HISS predicts that Fe3Al in Fm-3m (remark: doubtful: the cells may be in different spin or electronic states, so their differences needn't come from the stated change) has a DOS within ~0.2 eV of EF of 0.383 states/eV per atom, a spin polarization P close to the Fermi level of -45.68 % and a maximum spin magnetic moment on a single atom of 3.253 μ_B. Measurements on it find an ordered moment of 1.46 μB (D03, for Fe, 298 K, A site, neutron diffraction).
r²SCAN predicts that MnCo3 in P63/mmc (-2% biaxial strain in the (0001) plane) has a DOS within ~0.2 eV of EF of 0.824 states/eV per atom, a spin polarization P close to the Fermi level of -65.06 % and a maximum spin magnetic moment on a single atom of 3.383 μ_B. Experimentally, unstrained Co0.75Mn0.25 (alloy, Fm-3m) has an ordered moment of 0.6 μB (for Co, average moment).
GGA-PBEsol predicts that Ir1 Ni7 in #225 has a DOS within ~0.2 eV of EF of 1.771 states/eV per atom, a spin polarization P close to the Fermi level of -49.33 % and a maximum spin magnetic moment on a single atom of 0.834 μ_B.
GGA-PBEsol predicts that Co3 Cr1 V4 in #123 (ε_biax = +1% in the (001) plane) has a DOS within ~0.2 eV of EF of 1.007 states/eV per atom, a spin polarization P close to the Fermi level of 51.02 %, a maximum spin magnetic moment on a single atom of 1.195 μ_B, a strain energy of 2.212 meV/atom and a mean biaxial stress (tension positive) of 3.083 GPa.
WC gives Fe2 Ga1 in #164 a DOS within ~0.2 eV of EF of 0.533 states/eV per atom, an average Fermi velocity of 4.803 10⁵ m/s, a spin polarization P close to the Fermi level of -27.87 % and a maximum spin magnetic moment on a single atom of 2.299 μ_B.
v2-sregTM predicts that Ge4 Nb1 Ru5 in #123 has a DOS within ~0.2 eV of EF of 0.426 states/eV per atom.
r²SCAN predicts that In3 S1 Se2 in #71 (with the lattice vectors of Sc3Se2S) has a DOS within ~0.2 eV of EF of 0.362 states/eV per atom.
r²SCAN+D3(BJ)-ATM predicts that A15 V3Ge in Pm-3n (+3.6% shear strain between [110] and [001]) has a DOS within ~0.2 eV of EF of 1.352 states/eV per atom, a strain energy of 2.385 meV/atom and a shear stress component of 1.958 GPa.
optB88-vdW predicts that Al5 Hf1 Ni2 in #139 (ε_biax = -3% in the (001) plane) has a DOS within ~0.2 eV of EF of 0.277 states/eV per atom, a strain energy of 19.60 meV/atom and a mean biaxial stress (tension positive) of -7.635 GPa.
GGA-PBEsol gives 1T-PdSe2 in #164 (applied [0001]–[1-100] shear of +2.4%) a DOS within ~0.2 eV of EF of 0.407 states/eV per atom, an average Fermi velocity of 5.736 10⁵ m/s, a strain energy of 0.682 meV/atom and a shear stress component of 0.593 GPa.
r²SCAN+D3(BJ) predicts that Nb1 S6 Ta1 W1 in #8 (remark: doubtful) has a DOS within ~0.2 eV of EF of 0.295 states/eV per atom.
rMS-RPBEl gives Cr2 Gd1 Ge2 in #139 (with the lattice vectors of NpCr2Ge2) a DOS within ~0.2 eV of EF of 0.421 states/eV per atom, a spin polarization P close to the Fermi level of -13.84 % and a maximum spin magnetic moment on a single atom of 6.884 μ_B.
N12 gives Hf4 N5 in #12 a DOS within ~0.2 eV of EF of 0.177 states/eV per atom.
GGA-PBEsol predicts that Co1 La1 Zn3 in #221 has a DOS within ~0.2 eV of EF of 0.776 states/eV per atom, a spin polarization P close to the Fermi level of 1.50 % and a maximum spin magnetic moment on a single atom of 0.080 μ_B.
HISS+SOC gives As1 W1 in #109 (with the lattice vectors of WP) a DOS within ~0.2 eV of EF of 0.388 states/eV per atom and an average Fermi velocity of 5.868 10⁵ m/s.
SOGGA gives D022 NbPd3 in #139 a DOS within ~0.2 eV of EF of 0.453 states/eV per atom and an average Fermi velocity of 4.634 10⁵ m/s.
LAK gives Co1 Ni5 in #10 (ε_biax = +1.5% in the (100) plane) a DOS within ~0.2 eV of EF of 0.719 states/eV per atom, a spin polarization P close to the Fermi level of -64.68 % and a maximum spin magnetic moment on a single atom of 1.952 μ_B.
BEEF-vdW gives Fe1 O3 Y1 in #74 a DOS within ~0.2 eV of EF of 0.657 states/eV per atom, a spin polarization P close to the Fermi level of -52.25 % and a maximum spin magnetic moment on a single atom of 3.282 μ_B.
HSE06 predicts that Al1 Pd7 in #139 has a DOS within ~0.2 eV of EF of 0.747 states/eV per atom.
SOGGA gives As1 Bi1 Sb2 Sc4 in #10 (1.5 GPa) a DOS within ~0.2 eV of EF of 0.194 states/eV per atom.
MS2 gives B20 PtAl a DOS within ~0.2 eV of EF of 0.209 states/eV per atom.
SG4 gives NbW5Mo in Fmm2 a DOS within ~0.2 eV of EF of 0.423 states/eV per atom.
WC gives Cr1 Mn1 W2 in #225 a DOS within ~0.2 eV of EF of 0.854 states/eV per atom and an average Fermi velocity of 3.213 10⁵ m/s.
GGA-PBEsol gives C15 ZrFe2 (ε_biax = -1% in the (001) plane) a DOS within ~0.2 eV of EF of 0.929 states/eV per atom, a spin polarization P close to the Fermi level of -18.34 %, a maximum spin magnetic moment on a single atom of 1.677 μ_B, a strain energy of 2.204 meV/atom and a mean biaxial stress (tension positive) of -2.423 GPa. In the lab, ZrFe2 (Fd-3m) shows an ordered moment of 2.11 μB (for Fe, leaving out a diffuse negative magnetisation, at 4.2 K, by polarised neutron diffraction, on a single crystal).